Calculated properties

L12 niobium trialuminide by SCAN+rVV10 -> density of states within about 0.2 eV of the Fermi level 0.488 states/eV per atom, mean Fermi velocity 5.523 10⁵ m/s
monoclinic Zr$_2$RuGe (zirconium ruthenium germanide) [P2$_1$/m, #11] by AM05 -> density of states within about 0.2 eV of the Fermi level 0.562 states/eV per atom
monoclinic Br4 Nb1 O1 Tl1 [C2, #5], +3.6% [010]/[100] shear strain by rVV10 -> calculated smallest direct gap 1.290 eV
orthorhombic Br1 F3 Li2 Pd1 [Amm2, #38] by AM05 -> volume 14.4 Å³ per atom
3R-gallium selenide by PBEsol+D3(BJ) -> calculated smallest direct gap 0.874 eV; vs observed: band gap 2.1 eV (Photoluminescence)
cubic strontium iron tungstate [Fm$\bar{3}$m, #225] by PBEsol (remark: without LO-TO splitting) -> highest zone-center phonon 807 cm⁻¹
monoclinic intermetallic AuAg [C2/m, #12] by PET-MAD-S 1.6 (machine-learned potential) -> volume 17.6 Å³ per atom
tetragonal La$_3$FeSb (lanthanum iron antimonide) [P4mm, #99] by HSEsol -> lowest optical phonon at the zone centre (negative if imaginary) 61.12 cm⁻¹